Computed values

r2SCAN predicts that NdZnTl [P63/mmc] has a lightness (L*) of 74, a CIELAB a* of 4, a color parameter b* of 1 and a chroma in the CIE L*a*b* colour space of 4.
r2SCAN gives LaCeH2Te2 [P-6m2] a NN Ce–H separation of 2.44 angstrom, a NN La–H separation of 2.44 angstrom and a NN Ce–Te separation of 3.27 angstrom.
r2SCAN + spin-orbit coupling gives ZnPO3F [P-1] a VB spin splitting of 0.00 meV, a spin-splitting coefficient αVB of 0.00 eV Å, a spin splitting ΔCB of 0.00 meV and a coefficient α of the linear-in-k spin splitting in the conduction band of 0.00 eV Å.
r2SCAN gives FeUSe3 [Cmcm] a cell volume per atom of 22 Å^3/atom. As measured, FeUSe3 (Cmcm) has a volume of 21.98 Å³/atom (297 K, diffraction).
r2SCAN+U gives BiNiRhO6 [P42nm, tetragonal] a ΔE to next VB (same spin) of 0.00 eV.
HSE06 gives Rb2ErInI6 [R-3, rhombohedral] (remark: 4f levels left out) a theoretical minimum direct band gap of 3.23 eV, a theoretical band gap in the presence of spin-orbit coupling of 3.12 eV and a theoretical minimum direct band gap with spin-orbit coupling of 3.12 eV.
r2SCAN+rVV10 gives KLi2LaCl6 [R3, rhombohedral] a per-atom electron population of the occupied K(3p) states of 6.0, an occupied K 3p band center relative to the valence band maximum of -10.90 eV, a per-atom electron population of the occupied La(5d) states of 1.5, a per-atom electron population of the occupied La(4f) states of 0.2, an occupied La 4f band center relative to the valence band maximum of -0.85 eV and a per-atom electron population of the occupied Cl(3p) states of 5.6.
r2SCAN + spin-orbit coupling gives ThCoBi [F-43m] a VB spin splitting of 0.00 meV and a spin splitting ΔCB of 15 meV.
r2SCAN predicts that Sc4BiSb2Se [P2/m] has an Im ε_inter at ħω = 0.5 eV of 6.4, an Im ε_inter at ħω = 0.75 eV of 7.9, an Im ε_inter at ħω = 1 eV of 9.4, an Im ε_inter at ħω = 1.25 eV of 10, an Im ε_inter at ħω = 1.5 eV of 11 and an Im ε_inter at ħω = 2 eV of 12.
r2SCAN predicts that LuPaO4 [P4/mmm, tetragonal] has a formation enthalpy of -4.0 eV per atom.
r2SCAN gives RbSb(AsO4)2 [R-3, rhombohedral] a formation enthalpy of -1.5 eV per atom.
r2SCAN gives C54 RuAl2 an elastic tensor component C44 of 76.9 GPa, an elastic tensor component C55 of 126 GPa and an elastic tensor component C66 of 105 GPa.
r2SCAN+rVV10 predicts that CsHg2InBr8 [P-1, triclinic] has an unsigned quadrupole coupling constant (QCC) of In of 318 MHz and a highest In NQR frequency of 53.0 MHz.
r2SCAN+U predicts that ScInCrF6 [C2, monoclinic] has a spin splitting between the valence band edges of 1.51 eV and an E_CBM(opposite spin) − E_CBM of 0.49 eV.
r2SCAN predicts that TiFe2Ni9 [P4/mmm, tetragonal] has a formation enthalpy of -0.2 eV per atom.
r2SCAN predicts that MnCu6Zn2 [C2/m, monoclinic] has an unsigned quadrupole coupling constant (QCC) of Zn of 1.21 MHz and a highest Zn NQR frequency of 0.320 MHz.
r2SCAN gives La3Pt3Ge [C2/m, monoclinic] an average Bader volume of La of 22.0 Å³, an average Bader volume of Pt of 27.8 Å³ and an average Bader volume of Ge of 18.7 Å³.
r2SCAN predicts that WRhIr2 [Ama2, orthorhombic] has a DOS at EF of 0.58 per eV per atom.
r2SCAN+rVV10 gives K2Cu2TiTe4 [C222, orthorhombic] a hole effective mass along [010] of 0.41 mₑ, a mh* (∥ c) of 0.94 mₑ and a hole eff. mass (a direction) of 0.97 mₑ.
r2SCAN gives Y2ThRu3 [P-3m1, trigonal] a lightness (L*) of 73, a CIELAB a* of 0.00, a color parameter b* of 1 and a chroma in the CIE L*a*b* colour space of 1.
r2SCAN gives Ba2AuScO4 [P4/mmm] a modulus of elasticity in shear of 36.3 GPa, an elastic modulus of 96.8 GPa, a Poisson's ratio ν of 0.33, a mass per unit volume of 6.79 g/cm3, a bulk modulus of 96.7 GPa and a universal elastic anisotropy (AU) of 3.4.
r2SCAN predicts that Y2CrZnC [P4/mmm] has a NN Cr–C separation of 1.94 angstrom, a NN Y–C separation of 2.50 angstrom and a NN Y–Zn separation of 3.16 angstrom.
r2SCAN predicts that Sc2HfS4 [Cmmm, orthorhombic] has an elastic tensor component C11 of 131 GPa, an elastic tensor component C12 of 31.8 GPa, an elastic tensor component C13 of 58.2 GPa, an elastic tensor component C22 of 189 GPa, an elastic tensor component C23 of 21.1 GPa and an elastic tensor component C33 of 175 GPa.
r2SCAN+U predicts that Sr3NiScO6 [C2/c, monoclinic] has a spontaneous magnetization of 0.080 T.